Computed values

1. ZrTaC₂ (P4/mmm, tetragonal): PET-OMat-S (machine-learned potential) formation energy from the elements -0.80 eV/atom
2. α-cristobalite SiO2 (P41212), at 1.5 GPa: PET-OMAD-S (machine-learned potential) bulk modulus B_0 18 GPa; vs expt.: SiO2 (P41212): bulk modulus = 11.5 GPa (single crystal, X-ray diffraction under pressure)